DFT results

Compound; Symmetry; System; experimental value; Theory; Remark; Result
Cd2SnGeAs4; Aem2, no. 39; -; -; r2SCAN meta-GGA; -; ΔE relative to the I-4 configuration 37.86 meV atom⁻¹
LiZn5O3F5; R3m, no. 160; -; -; SevenNet-0 (machine-learned potential); -; "VRH shear modulus G 28.57 GPa; Young's modulus (Voigt–Reuss–Hill average) 77.83 GPa; C11 146.3 GPa; C12 79.48 GPa; C13 63.92 GPa; C33 141.9 GPa"
NbSe2F; Amm2; -; -; DFT (PBEsol); -; volume per atom 26.4 A^3/atom
SrPbBiTaO6; Cm, no. 8; -; -; SevenNet-0 (machine-learned potential); -; relative energy taking the Amm2 atomic ordering with 100% unlike-species pairs as zero -31.42 meV atom⁻¹
MnS (manganese(II) sulfide); P6_3/mmc, no. 194; -3.6% uniaxial strain along [0001]; unstrained MnS (F-43m): volume = 21.95 Å³/atom (diffraction); DFT (PBE); -; volume per atom 15.8 A^3/atom
MnPTe3; -; ultrathin sheet, +3% biaxial strain in its plane; -; DFT-LDA; -; "mean NN distance 2.505 angstrom; thickness excluding van der Waals radii 2.974 angstrom; shortest bond length from Mn to its first coordination sphere 2.587 angstrom; maximum first-shell Mn–neighbour separation r_max 2.587 angstrom"
GaAlO3; R3m; -; -; DFT (PBEsol); -; "a 3.076 angstrom; c lattice constant 17.54 angstrom; theoretical density 5.013 g/cm^3; mean NN distance 1.888 angstrom"
CaTiSiO5; C2/c; +3% biaxial strain in the (100) plane; unstrained CaTiSiO5 (C2/c): volume = 11.43 Å³/atom (diffraction); rigid-ion Morse (force field); -; volume per atom 12.2 A^3/atom
ε-iron monosilicide; -; -; formation enthalpy = -18.8 kcal/mol (293 K, aluminium solution calorimetry); DFT-LDA; -; heat of formation -0.71 eV/atom
VPt2Si3; Pmc2_1, no. 26; +2.4% biaxial strain in the (001) plane; -; TPSS; -; average DOS within approximately ±0.4 eV of the Fermi level 0.385 states/eV per atom
HfFeGe; P-62m, no. 189; -; -; r2SCAN meta-GGA; -; "average DOS within approximately ±0.2 eV of the Fermi level 0.715 states/eV per atom; degree of spin polarisation around EF -72.39 %; maximum local spin moment 2.346 Bohr magnetons"
Sn4Ge2SeTe5; P3m1, no. 156; +1.5% biaxial strain in the (0001) plane; -; SevenNet-0 (machine-learned potential); -; "energy relative to the unstrained structure 1.864 meV atom⁻¹; ⟨σ∥⟩ (tension positive) 0.626 GPa"
TaNbC2; P-6m2; +3% uniaxial strain along [11-20]; -; r2SCAN meta-GGA; -; "average DOS within approximately ±0.2 eV of the Fermi level 0.416 states/eV per atom; avg. Fermi velocity vF 6.329 10⁵ m/s"
NbMo3N4; C2/m; +1% biaxial strain in the (010) plane; -; DFT (PBE); -; "maximum first-shell Mo–neighbour separation r_max 2.248 angstrom; strain component in the direction normal to (010) -0.715 %"
CaF2; Fm-3m; +1% uniaxial strain along [001], other dimensions held; unstrained CaF2 (fluorite, Fm-3m): smallest direct gap = 11.7 eV (single crystal, Γ15-Γ1 interband transition, above exciton peak, reflection spectra); GW (G₀W₀@PBE); -; computed minimum vertical band gap 10.63 eV
PbSiO3 (lead metasilicate); R32, no. 155; -; -; DFT (PBE); -; orientationally averaged effective hole mass (harmonic average) 0.517 m₀
SrCaPI; Pmm2, no. 25; -; -; HSE06+D3(BJ)+SOC; -; computed electronic band gap 1.46 eV
Zn2SSe; P-4m2, no. 115; +1.5% biaxial strain in the (110) plane, other dimensions held; -; HSE06@PBE; -; computed electronic band gap 2.34 eV
KNaAl2Te4; I422, no. 97; +3% uniaxial strain along [001], other dimensions held; -; r2SCAN meta-GGA; -; "energy relative to the unstrained structure 6.074 meV atom⁻¹; uniaxial tensile stress (negative in compression) 2.055 GPa"
MnI2 (manganese iodide); -; ultrathin sheet, on the lattice of MgI2; -; HSE06 hybrid DFT; -; maximum local spin moment 4.534 Bohr magnetons
InGaAl2N4; Cm, no. 8; +4.5% uniaxial strain along [001]; -; DFT (PBE); -; computed electronic band gap 1.30 eV
NaBa3BiO6; R-3c, no. 167; -1% uniaxial strain along [1-100]; -; MACE-MPA-0 (machine-learned potential); -; "energy relative to the unstrained structure 0.482 meV atom⁻¹; uniaxial tensile stress (negative in compression) -0.853 GPa"
Al2AsSb; Cm; Cm order with 44% unlike pairs; -; HSEsol; doubtful: it includes the strain energy of another functional's geometry; relative energy taking the Cm atomic ordering with 61% unlike-species pairs as zero 9.586 meV atom⁻¹
Au2O3Cl; R-3m, no. 166; -; -; SevenNet-0 (machine-learned potential); -; C44 9.39 GPa
wurtzite gallium(III) arsenide; P6_3mc, no. 186; -; GaAs (sphalerite, F-43m): band gap = 1.42 eV (298 K); HSE06@PBE; -; computed electronic band gap 1.12 eV
Ti4AlN3 MAX phase; -; +1% biaxial strain in the (0001) plane; -; GFN1-xTB (tight binding); -; frequency of the lowest Γ-point optical mode (negative values denote imaginary frequencies) 57.90 cm^-1
AlN (aluminum nitride); F-43m, no. 216; +1% biaxial strain in the (111) plane; "unstrained AlN (wurtzite, P63mc): refractive index = 2.25 (at 400 nm); unstrained AlN (zinc blende, F-43m): electronic permittivity = 4.2"; DFT (PBE); -; "frequency of the lowest Γ-point optical mode (negative values denote imaginary frequencies) 616.8 cm^-1; average ε∞ 4.670; static refractive index n(0) averaged over directions 2.161; signed birefringence (nε − nω) -0.011"
ZrRuN2; R-3m, no. 166; +3.6% shear strain between [0001] and [1-100]; -; PET-OMat-S (machine-learned potential); -; frequency of the lowest Γ-point optical mode (negative values denote imaginary frequencies) 51.62 cm^-1
TaTiMoP3; P3m1, no. 156; -; -; PET-OMat-S (machine-learned potential); -; "C44 161.2 GPa; Hill-averaged Poisson ratio 0.240; polycrystalline longitudinal elastic wave velocity vl 6.481 km/s; polycrystalline transverse sound velocity 3.792 km/s; Debye temperature from elastic constants 505.2 K"
LiYF4 (yttrium lithium fluoride); R-3m, no. 166; -; -; WC; doubtful; orientationally averaged effective hole mass (harmonic average) 5.027 m₀
NaSbO2 (sodium antimonite); P4mm, no. 99; -2% biaxial strain in the (110) plane; -; DFT (PBEsol); doubtful; "average ε∞ 6.840; static refractive index n(0) averaged over directions 2.615"
B2Te5; I4/m, no. 87; -; -; DFT (PBEsol); -; bulk modulus K 28 GPa